According to GGA-PBEsol, wurtzite CdS ((10-10) biaxial strain, ε = +2%) has a cell volume per atom of 25.2 Å³/atom. Experimentally, unstrained CdS (P63mc) has a volume of 25.12 Å³/atom (diffraction).
According to HSE06, Al4AsSb3 (space group Fmm2) has a cell volume per atom of 27.6 Å³/atom.
At the PET-OMat-S (machine-learned potential) level, TlGeTe3 (space group P21/m) (at 2 GPa) (remark: doubtful: the cells may differ in a second way, such as a distortion that only some of them made, so their differences needn't come from the stated change) shows a cell volume per atom of 29.6 Å³/atom.
At the GGA-PBEsol level, Co4Cu3 (space group I4/mmm) shows a cell volume per atom of 10.8 Å³/atom.
According to PET-OMAD-S+D3(BJ) (machine-learned potential), Cl (space group I-43m) has a cell volume per atom of 40.6 Å³/atom. As measured, Cl (Cmce) has a volume of 28.35 Å³/atom (100 K, diffraction).
At the CHGNet 0.3.0 (machine-learned potential) level, Ba2Fe2OSe2Cl2 (space group I4/mmm) shows a cell volume per atom of 22.9 Å³/atom.
At the rev-vdW-DF2 level, V2Pt3Zn (space group P4/mmm) (+1.6% biaxial strain in the (110) plane) shows a cell volume per atom of 14.4 Å³/atom.
According to MACE-MPA-0 (machine-learned potential), Sc4PAsBi2 (space group P2/m) ((010) biaxial strain, ε = -2%) has a cell volume per atom of 22.6 Å³/atom.
According to r²SCAN, SnGe6Se3S2Te2 (space group Imm2) (at 4 GPa) has a cell volume per atom of 22.6 Å³/atom.
According to GGA-PBEsol, Nb5W4Mo (space group P4/mmm) has a cell volume per atom of 16.5 Å³/atom.
At the GGA-PBEsol level, rock-salt YSe (space group Fm-3m) shows a cell volume per atom of 23.0 Å³/atom. Experimentally, it has a volume of 23.76 Å³/atom (diffraction).
According to MACE-MPA-0+D3(BJ) (machine-learned potential), Sc2O3 (space group R-3c) has a cell volume per atom of 11.7 Å³/atom. Experimentally, Sc2O3 (Ia-3) has a volume of 11.80 Å³/atom (diffraction).